Computed values

When the (111) facet of Y$_{4}$Pd$_{12}$P [No. 229] is calculated with r2SCAN, the r2SCAN E$_{ads}$(CH$_{4}$, molecular) is -0.26 eV.
When interstitial H in InS [I4/mmm] is calculated with the study of a defect (r²SCAN, against HSE06's band edges), the defect formation energy E$_{f}$ (E$_{F}$ at midgap, most favorable chemical potentials) is 1.30 eV.
We ran r²SCAN+rVV10 on chalcopyrite CdSiAs$_{2}$ and found that its density is 5.09 g/cm^3, its ΔE vs. competing phases is -49 meV per atom and its E$_{coh}$ is 3.26 eV atom⁻¹. Measurements on it find a density of 5.12 g/cm³ (chalcopyrite, from lattice constants).
We ran r2SCAN on YHf$_{2}$N$_{3}$ [No. 186] and found that its V/N is 12.4 Å3/atom.
We ran r2SCAN on In$_{2}$Se$_{2}$S [No. 109] and found that its magnetic moment per atom is 0.00 μB/atom.
When Sr$_{2}$Mg$_{13}$Zn$_{4}$ [No. 12] is calculated with r²SCAN+rVV10, the weighted surface energy of the Wulff shape is 0.876 J m⁻², the percentage area of the main crystallographic form in the equilibrium habit is 16 %, the Wulff shape flatness is 1.01, the elongation ratio of the Wulff shape is 1.05, the degree of sphericity of the equilibrium crystal habit is 0.96 and the nanoparticle formation energy (size 5 nm) is 0.063 eV atom⁻¹.
We ran r²SCAN+U on BaMn(PO4)F2 [P21/c] and found that its formation energy from the elements is -2.99 eV atom⁻¹.
We ran r²SCANh on Cu$_{3}$Nb$_{2}$O$_{8}$ [No. 2] and found that its theoretical bandgap energy is 2.57 eV. As measured, Cu3Nb2O8 (P-1) has a band gap of 2.5 eV (film, 145 nm, 295 K, UV-vis absorption edge).
When Sc5N4 [C2/m] is calculated with r2SCAN, the rigidity modulus is 129 GPa and the elastic modulus is 308 GPa.
When TbRh₃Sn₂ [#164] is calculated with PBEsol, the compression modulus is 134 GPa.
When Sr$_{7}$Zr(BO$_{3}$)$_{6}$ [No. 148] is calculated with r2SCAN, the magnetic moment per atom is 0.00 μB/atom.
When Bi$_{11}$SbF$_{36}$ [No. 5] is calculated with r²SCAN0, the V/N is 13.2 Å3/atom.
We ran r²SCAN+rVV10 on Ta$_{3}$MoS$_{8}$ [No. 194] and found that its density is 6.50 g/cm^3, its ΔE vs. competing phases is 8 meV per atom and its E$_{coh}$ is 5.79 eV atom⁻¹.
When the (110) facet of chalcopyrite ZnSiAs$_{2}$ is calculated with r2SCAN (remark: on (110), nearest to As and Si), the energy barrier for dissociating gaseous H$_{2}$ on the surface (r²SCAN) is 0.829 eV and the transition-state (TS) energy for H$_{2}$ splitting at the r2SCAN level is 0.83 eV.
We ran r²SCAN+rVV10 on La3O3Se [C2/m] and found that its density is 6.12 g/cm^3, its ΔE vs. competing phases is 70 meV per atom, its E$_{coh}$ is 6.69 eV atom⁻¹ and its density of states at the Fermi level is 0.13 per eV per atom.
When the (111) facet of Mg$_{3}$Rh$_{2}$Al [No. 227] is calculated with RPBE, the RPBE-calculated adsorption energy E$_{ads}$ for OH is -1.38 eV.
We ran r2SCAN on the (11-21) facet of ZrOsGe [No. 189] and found that its r2SCAN E$_{ads}$(H$_{2}$, molecular) is -0.25 eV.
We ran r2SCAN on Cu$_{4}$TiTe$_{4}$ [No. 121] and found that its formation energy from the elements is -0.36 eV atom⁻¹.
We ran r2SCAN on HoNiIn [No. 189] (spin-restricted) and found that its density is 9.56 g/cm^3 and its density of states at the Fermi level is 0.872 per eV per atom.
When ZnB₂C₈N₈ [P-3m1] is calculated with r²SCAN+rVV10, the magnetic moment per atom is 0.00 μB/atom.
When beta-MgMoO$_{4}$ [No. 12] is calculated with r2SCAN, the self-trapped electron level depth is 2.04 eV, the stabilization energy due to electron self-trapping is 0.89 eV and the self-trapping energy of a metal- or metalloid-centered electron polaron is 0.89 eV.
We ran r2SCAN on MgTi$_{4}$N$_{5}$ [No. 166] and found that its formation energy from the elements is -1.80 eV atom⁻¹.
When the (11-1) facet of Hg$_{12}$Cd$_{11}$VO$_{24}$ [No. 12] is calculated with r2SCAN, the surface energy is 0.55 J m⁻².
We ran r2SCAN on V$_{2}$FeB$_{2}$ [No. 127] and found that its lowest formation energy of an A$_{B}$ + B$_{A}$ antisite defect pair is 1.26 eV.
We ran r2SCAN on ZrRh$_{2}$Si$_{2}$ [No. 139] and found that its magnetic moment per atom is 0.00 μB/atom.
We ran the study of doping limits (r²SCAN, against HSE06's band edges) on β-Li$_{3}$TaO$_{4}$ [No. 15] and found that its CBM energy minus n-type Fermi-level pinning energy is 0.68 eV and its p-type doping limit relative to the valence band maximum is 1.72 eV.
We ran r²SCAN+rVV10 on Rh3InSnSe2 [R-3m] and found that its density is 8.98 g/cm^3, its ΔE vs. competing phases is 34 meV per atom, its E$_{coh}$ is 4.64 eV atom⁻¹ and its density of states at the Fermi level is 0.20 per eV per atom.
When the (211) facet of Ac$_{2}$InTe [No. 225] is calculated with r2SCAN, the work function Φ is 2.94 eV.
We ran r²SCAN+U on NiSeO$_{3}$ [No. 62] and found that its compression modulus is 115 GPa.
We ran r2SCAN on the (013) facet of La$_{3}$Ni$_{4}$P$_{4}$ [No. 71] (spin-restricted) and found that its surface energy is 1.13 J m⁻².
We ran a hydrogen-like model (on r²SCAN's band mass) on Ge$_\text{i}$ in cubic In$_{2}$O$_{3}$ (remark: a hydrogen-like estimate) and found that its donor ionisation energy (E$_{C}$ − E$_{D}$) is 0.03 eV.
When O$_\text{i}$ in ZnBeSi$_{2}$N$_{4}$ [No. 82] is calculated with r²SCAN, against HSE06's band edges, the donor ionisation energy (E$_{C}$ − E$_{D}$) is 2.41 eV, the acceptor ionisation energy (E$_{A}$ − E$_{V}$) is 3.19 eV and the ionisation energy of the defect's deepest level with respect to the closer band edge is 2.37 eV.